Computed values

| formula | symmetry | case | theory | result | experiment |
|---|---|---|---|---|---|
| TiW2CuCo8 | P3m1 | - | MACE-MPA-0 (machine-learned potential) | formation energy from the elements -0.02 eV atom⁻¹ | - |
| Sc2NiGa | P4/mmm | - | MACE-MPA-0 (machine-learned potential) | average volume per atom 17.4 Å³/atom | - |
| La2Fe2O3S2 | I4/mmm | -1.2% uniaxial strain parallel to [110] | DFT (PBEsol) | net magnetization 0.83 μ_B/atom | - |
| CoNi5Ir | I4mm | - | OFR2 | net magnetization 0.70 μ_B/atom | - |
| ordered Si0.5Sn0.5 | Cm | - | DFT (PBEsol) | average volume per atom 29.1 Å³/atom | - |
| Hg2SO4 | P2/c | (001) biaxial strain, ε = +2.4% | r2SCAN+D3(BJ) | lattice parameter a 6.487 angstrom; lattice constant b 4.499 angstrom; c 8.119 angstrom; density ρ 6.971 g cm⁻³; average nearest-neighbor distance ⟨d_NN⟩ 1.698 angstrom; d_min(Hg–first shell) 2.245 angstrom | Hg2SO4 (P2/c): a = 6.277, b = 4.429, c = 8.36 Å (single crystal, 295 K, single-crystal X-ray diffraction, on the paper's own axes) |
| TaSn3SSe7 | P3m1 | +0.5% biaxial strain in the (0001) plane | BEEF-vdW | D(E) averaged from about 0.4 eV below to about 0.4 eV above E_F 0.251 states/eV per atom; strain energy 0.491 meV atom⁻¹; average in-plane stress (tensile positive) 0.556 GPa | - |
| Ta5TiSi8 | Amm2 | - | DFT (r2SCAN) | average volume per atom 15.1 Å³/atom | - |
| VCrIr6 | P4/mmm | - | DFT (r2SCAN) | D(E) averaged from about 0.2 eV below to about 0.2 eV above E_F 0.664 states/eV per atom; spin polarisation near the Fermi level 37.56 %; max. atomic spin moment m_s 2.419 μB; orbital magnetic moment μ_L of the most magnetic species 0.032 μB | - |
| wurtzite CdS | P63mc | +2% biaxial strain in the (10-10) plane | GW (G0W0 from PBE) | computed direct band gap 1.865 eV | unstrained CdS (P63mc): band gap = 2.4 eV (295 K) |
| SrGa2AsPO7 | R3 | - | DFT (r2SCAN) | computed E_gap 4.05 eV | - |
| HfZrCdC | Amm2 | [100], [010] shear strain component = +3.38% | DFT (PBEsol) | D(E) averaged from about 0.2 eV below to about 0.2 eV above E_F 0.378 states/eV per atom; strain energy 5.778 meV atom⁻¹; shear stress σ_s 3.269 GPa | - |
| NaCl-type InSe | - | at 1.5 GPa | DFT (r2SCAN) | C44 16.55 GPa; ν_H 0.383; polycrystalline longitudinal sound velocity 3.643 km/s; transverse wave speed c_T in a polycrystalline solid 1.588 km/s; Θ_D (elastic) 183.6 K | InSe (hexagonal) at ambient pressure: Debye temperature = 190 K |
| TiTaMo4 | F-43m | - | DFT (LDA) | D(E) averaged from about 0.2 eV below to about 0.2 eV above E_F 0.759 states/eV per atom | - |
| Ag3Rh3Co6Al4 | Cm | - | DFT (PBEsol) | average volume per atom 13.0 Å³/atom | - |
| Zr5Se4 | I4/m | -2% uniaxial strain parallel to [110] | GAM | D(E) averaged from about 0.2 eV below to about 0.2 eV above E_F 0.618 states/eV per atom | - |